Computed values

ZnGeSe₂ in No. 156 by rev-vdW-DF2 → mean atomic volume 23.5 Å³ per atom
Sr2CaTe3 in P-3m1 by MACE-MPA-0 (machine-learned potential) → Hill shear modulus 22.00 GPa, Hill Young's modulus E_H 54.35 GPa, C11 62.37 GPa, C12 18.30 GPa, C13 22.93 GPa, C33 55.26 GPa
Ta4ZrVN6 in P-6 by r2SCAN+SOC → N(E) within ~0.4 eV of E_F 0.162 states/eV per atom
MgHfIrRh in F-43m by PBEsol → formation energy from the elements -0.81 eV per atom
YScP in I4/mmm by LDA → N(E) within ~0.4 eV of E_F 1.121 states/eV per atom
HfTiSi in I4/mmm by HSE03 → calculated VBM–CBM gap 0.00 eV
3R-silver aluminate, under biaxial strain of +0.5% in the (0001) plane by HSE06 → calculated VBM–CBM gap 2.84 eV; vs expt.: unstrained AgAlO2 (R-3m): optical gap 3.6 eV (powder, diffuse reflectance)
CsAgSiC in No. 40 by r2SCAN+D3(BJ) (remark: doubtful: it relaxed to a cell whose proportions differ from the given one's by over 8%) → average electronic part of the relative permittivity 4.788, long-wavelength index of refraction (isotropic average) 2.188
Ti₂HfNi in No. 123 by PBEsol → C13 105.6 GPa, C33 176.8 GPa, C44 73.77 GPa, direction-averaged Drude plasma frequency 3.802 eV, intraband plasma frequency ω_p (E ∥ ab) 3.929 eV, bare c-axis plasma frequency ω_p,c 3.535 eV
Y₃Au₂Si in No. 123 by r²SCAN → N(E) within ~0.2 eV of E_F 0.602 states/eV per atom, direction-averaged Drude plasma frequency 4.384 eV, intraband plasma frequency ω_p (E ∥ ab) 4.691 eV, bare c-axis plasma frequency ω_p,c 3.695 eV, orientation-averaged ρλ product 15.48 10⁻¹⁶ Ω m², product of resistivity and electron mean free path in the ab plane 13.06 10⁻¹⁶ Ω m²
Fr₂AsCl₅ in No. 107, +1.5% biaxial strain in (001), no Poisson relaxation by r²SCAN → lowest zone-center optical phonon frequency (negative if imaginary) 28.82 cm^-1, average electronic part of the relative permittivity 2.715, long-wavelength index of refraction (isotropic average) 1.648
GaS in R-3m by HSE06+D3(BJ) → calculated direct band gap 2.630 eV; vs expt.: GaS (3-layer polytype, R-3m): band gap 2.55 eV (film, room-temperature photoluminescence)